{"formula": "SnPtS₂Se₂", "sg": "C2/m", "xc": "PET-MAD-S 1.6+D3(BJ) (machine-learned potential)", "cell volume per atom [Å^3/atom]": 22.9}
{"formula": "La2AgCuSb4", "sg": "P-4m2", "xc": "DFT-PBE", "cell volume per atom [Å^3/atom]": 26.1}
{"formula": "TiIrO₄", "sg": "Cmmm", "xc": "DFT-r2SCAN", "cell volume per atom [Å^3/atom]": 10.6}
{"formula": "Li₃AgPd₂H₄", "sg": "Amm2", "xc": "DFT-r2SCAN", "cell volume per atom [Å^3/atom]": 10.3}
{"formula": "Ba₃SrCa₂Mo₂O₁₂", "sg": "P4̄m2", "xc": "PET-OMAD-S (machine-learned potential)", "cell volume per atom [Å^3/atom]": 14.4}
{"formula": "TiTaO₄", "sg": "P2₁/c", "xc": "SevenNet-l3i5 (machine-learned potential)", "cell volume per atom [Å^3/atom]": 11.6}
{"formula": "GaAlNAs", "sg": "P3m1", "xc": "PET-OMat-S (machine-learned potential)", "cell volume per atom [Å^3/atom]": 16.5}
{"formula": "Sn", "sg": "Cmcm", "xc": "PET-MAD-S 1.6 (machine-learned potential)", "cell volume per atom [Å^3/atom]": 35.5, "measured": "Sn (I41/amd): volume 27.06 Å³/atom (298 K, diffraction)"}
{"formula": "Sr3In", "sg": "Fm-3m", "xc": "DFT-PBE", "cell volume per atom [Å^3/atom]": 40.6}
{"formula": "VNbO₅", "sg": "P2/m", "xc": "DFT-PBEsol", "cell volume per atom [Å^3/atom]": 15.6}
{"formula": "AlIn₃Sb₃As", "sg": "R3m", "xc": "MACE-MPA-0 (machine-learned potential)", "cell volume per atom [Å^3/atom]": 32.8}
{"formula": "D022 TaAl₃", "sg": "I4/mmm", "xc": "DFT-r2SCAN", "cell volume per atom [Å^3/atom]": 15.6, "measured": "volume 15.75 Å³/atom (293 K, diffraction)"}
{"formula": "ordered In₀.₅Ga₀.₅As", "sg": "P3m1", "xc": "PET-OMat-S (machine-learned potential)", "cell volume per atom [Å^3/atom]": 26.8}
{"formula": "GdS", "sg": "Fm3̄m", "xc": "SevenNet-l3i5 (machine-learned potential)", "remark": "not the ground state", "cell volume per atom [Å^3/atom]": 22.0}
{"formula": "MgBe₂As₂", "sg": "P3̄m1", "xc": "PET-OMAD-S (machine-learned potential)", "cell volume per atom [Å^3/atom]": 15.7}
{"formula": "TaTi3", "sg": "Fm-3m", "xc": "DFT (LDA)", "remark": "doubtful", "cell volume per atom [Å^3/atom]": 16.1}
{"formula": "GeBiSbSe₄", "sg": "R3m", "xc": "rev-vdW-DF2", "cell volume per atom [Å^3/atom]": 26.6}
{"formula": "KNa5Sb2O8", "sg": "P2", "xc": "MACE-MPA-0+D3(BJ) (machine-learned potential)", "cell volume per atom [Å^3/atom]": 12.9}
{"formula": "2H-TaS₂", "xc": "PBE+D3(BJ)", "cell volume per atom [Å^3/atom]": 18.4, "measured": "volume 19.18 Å³/atom (diffraction)"}
{"formula": "Tl", "sg": "Im3̄m", "xc": "r2SCAN+D3(BJ)", "cell volume per atom [Å^3/atom]": 29.1, "measured": "volume 29.25 Å³/atom (diffraction)"}
{"formula": "GeSiO4", "sg": "P321", "xc": "DFT-r2SCAN", "cell volume per atom [Å^3/atom]": 16.7}
{"formula": "Ag", "xc": "DFT-r2SCAN", "cell volume per atom [Å^3/atom]": 17.3, "measured": "volume 16.87 Å³/atom (diffraction)"}
{"formula": "Cd₂ZnCuGe₂O₈", "sg": "Pm", "xc": "DFT-PBEsol", "cell volume per atom [Å^3/atom]": 10.9}
{"formula": "Y₂CaSe₄", "sg": "Fd3̄m", "xc": "DFT (LDA)", "cell volume per atom [Å^3/atom]": 29.0}
{"formula": "calcite-type ScBO₃", "sg": "R3̄c", "xc": "DFT-PBE", "cell volume per atom [Å^3/atom]": 10.3, "measured": "volume 9.93 Å³/atom (diffraction)"}
{"formula": "Lu", "sg": "P6₃/mmc", "xc": "CHGNet 0.3.0 (machine-learned potential)", "cell volume per atom [Å^3/atom]": 29.9, "measured": "volume 29.69 Å³/atom (diffraction)"}
{"formula": "In₂Ga₃AlN₆", "sg": "Pm", "xc": "DFT-PBE", "cell volume per atom [Å^3/atom]": 13.0}
{"formula": "Cd₄SnSiO₈", "sg": "F4̄3m", "xc": "DFT-PBEsol", "cell volume per atom [Å^3/atom]": 12.7}
{"formula": "Zn4S3O", "sg": "Pm-3m", "xc": "PET-OMAD-S (machine-learned potential)", "cell volume per atom [Å^3/atom]": 14.4}
{"formula": "InGaSeTe", "sg": "Pm", "xc": "PET-OMat-S+D3(BJ) (machine-learned potential)", "cell volume per atom [Å^3/atom]": 29.6}
{"formula": "CoNiCu", "sg": "Imm2", "xc": "MACE-MPA-0 (machine-learned potential)", "cell volume per atom [Å^3/atom]": 11.3}
{"formula": "ordered PbSe₀.₅S₀.₅", "sg": "C2/m", "xc": "PET-OMAD-S (machine-learned potential)", "cell volume per atom [Å^3/atom]": 27.1}